DFT results

DFT (PBEsol) run on 1H-CaAlSi (P-6m2), Ge substituting for Si, 1 in 8 (remark: doubtful: it includes the strain energy of another functional's geometry) finished: substitutional energy = -0.17 eV
r2SCAN meta-GGA run on W2B(101) surface (I4/mcm), film thickness 7.2 Å finished: density of states within about 0.2 eV of the Fermi energy = 0.498 states/eV per atom
DFT (PBE) run on PbFCl-type PrOCl(100) surface, film thickness 4.0 Å finished: total magnetic moment per atom = 0.67 μB/atom
HSE06@PBE run on perovskite NaMgF3(001) surface (Pnma), film thickness 5.4 Å finished: computed direct band gap = 7.821 eV
DFT (PBE) run on TaWMo (P3m1) finished: E_f = -0.09 eV atom⁻¹
DFT (PBEsol) run on TaNbN2 (P-6m2) finished: density of states within about 0.2 eV of the Fermi energy = 0.189 states/eV per atom, Fermi-surface average of vF = 4.621 10⁵ m/s, G_Hill = 222.2 GPa, isotropic Young's modulus in the Voigt–Reuss–Hill (VRH) scheme = 551.9 GPa, single-crystal elastic constant C11 = 654.8 GPa, single-crystal elastic constant C12 = 232.0 GPa
DFT (PBE) run on FePt2Ni (P4/mmm), manganese at the iron position (Mn_Fe), with 25% manganese (remark: doubtful) finished: density of states within about 0.4 eV of the Fermi energy = 0.863 states/eV per atom, net spin magnetisation per cell = 19.38 μ_B, maximum spin magnetic moment on a single atom = 3.710 μ_B
DFT (PBE) run on ordered Zr0.5Hf0.5O2(010) surface (Pmmn), film thickness 5.3 Å finished: valence band maximum below the vacuum level = 4.78 eV
PBE+D3(BJ) run on HfPtS4 (C2/m), 2D sheet, 1 layer thick finished: energy of cleavage = 0.41 J/m^2
DFT (PBE) run on Zintl phase NaTl(001) surface, film thickness 9.6 Å (remark: doubtful) finished: density of states within about 0.2 eV of the Fermi energy = 0.732 states/eV per atom
DFT (PBEsol) run on Ga3Al2InN6 (P31m) finished: hole eff. mass (directional harmonic avg.) = 0.497 m₀, G_Hill = 99.67 GPa, isotropic Young's modulus in the Voigt–Reuss–Hill (VRH) scheme = 253.0 GPa, highest zone-center phonon frequency of the computed cell = 728.4 cm⁻¹, alloy formation enthalpy from the P3m1 parent compounds GaAlN2 and GaInN2 = -21.35 meV atom⁻¹, polycrystalline Poisson's ratio ν (Hill average) = 0.269
DFT (PBE) run on RhAl5 (Amm2), neutral Rh vacancy, 36-atom cell finished: density of states within about 0.4 eV of the Fermi energy = 0.409 states/eV per atom
DFT (PBE) run on IrPt2(001) surface (Immm), film thickness 8.3 Å finished: work function φ = 5.43 eV
PET-MAD-S 1.6 (machine-learned potential) run on SiO2(010) surface (Pna2_1), film thickness 10.6 Å finished: E_surf = 2.14 J/m^2; vs experiment: SiO2 (amorphous): mean surface energy 0.26 J/m² (siloxane (Si-O-Si) surface)
optB88-vdW run on ordered Cd0.6Hg0.2Zn0.2Te (P1) (remark: doubtful: it includes the strain energy of another functional's geometry) finished: alloy formation enthalpy from the Cm parent compounds Cd4ZnTe5 and Hg4ZnTe5 = 2.157 meV atom⁻¹
DFT-LDA run on brucite MgH2O2 (P-3m1), 2D sheet, 3-layer (remark: doubtful) finished: hole eff. mass (directional harmonic avg.) = 1.032 m₀
r2SCAN meta-GGA run on beta-W-type Nb3In finished: atomic volume = 18.7 Å³/atom; vs experiment: volume 18.64 Å³/atom (diffraction)
DFT (PBEsol) run on pseudobrookite-type MgTi2O5(001) surface, film thickness 5.1 Å finished: valence band maximum below the vacuum level = 6.07 eV
PET-OMat-S (machine-learned potential) run on ordered LiZnP0.5As0.5 (R3m) finished: E_f = -0.54 eV atom⁻¹
rev-vdW-DF2 run on CdI2-type FeBr2, 2D sheet, 3-layer finished: total magnetic moment per atom = 1.33 μB/atom
PW91 run on MgZrN2 (R-3m), In substituting for Mg, 1 in 7 finished: substitutional energy = 3.11 eV
DFT (PBEsol) run on SrAg2O2 (I4_1/amd) finished: atomic volume = 16.4 Å³/atom
PET-MAD-S 1.6 (machine-learned potential) run on Ta2Nb2Mo2C3 (C2/m) finished: bulk elastic modulus = 234 GPa
PET-MAD-S 1.6 (machine-learned potential) run on Li3In (I4/mmm), neutral lithium-site vacancy (V_Li) (site 2 of 2), Li-rich limit, 32-atom supercell finished: formation energy E_f = 0.98 eV
DFT (PBE) run on ordered AgPTe2.5S0.5 (C2) finished: average distance from S to the nearest atom = 2.133 Å, average distance from Te to the nearest atom = 2.577 Å
HSE06 hybrid DFT run on ThAgPO, (100) surface slab, about 8 Å thick, orientation given in the ordered crystal's axes, with zirconium in place of the outermost thorium finished: valence band maximum below the vacuum level = 4.15 eV
BLYP run on ordered Sn0.125Si0.375Ge0.5 (Amm2), neutral silicon self-interstitial (Si_i), 32-atom cell, μi = μi(pure element) (remark: doubtful: it includes the strain energy of another functional's geometry) finished: formation energy E_f = 4.19 eV
DFT (PBE) run on CoP2 (P21/c), (010) surface, 8.3 Å film finished: mean nearest-neighbour (NN) spacing = 2.172 Å, slab thickness between the outermost nuclei = 7.069 Å, min. internuclear distance = 2.112 Å
DFT (PBEsol) run on Sr2MnO4 (I4/mmm), neutral manganese antisite on the strontium site (Mn_Sr), 28-atom cell, μi = μi(pure element) finished: formation energy E_f = 4.74 eV
DFT (PBE) run on MnPdAs (P31m) finished: density of states within about 0.4 eV of the Fermi energy = 0.518 states/eV per atom, degree of spin polarisation around EF = -4.41 %, maximum spin magnetic moment on a single atom = 3.765 μ_B
r2SCAN meta-GGA run on CaC2-type LuC2 finished: computed band-gap energy = 0.00 eV; vs experiment: band gap 0 eV (a metal, no gap)
DFT-LDA run on CrOBr (Pmmn), neutral bromine-site vacancy (V_Br), 24-site supercell finished: computed maximum bandgap in the neighbourhood of the Fermi energy = 0.246 eV, computed energy gap between occupied and unoccupied states = 0.246 eV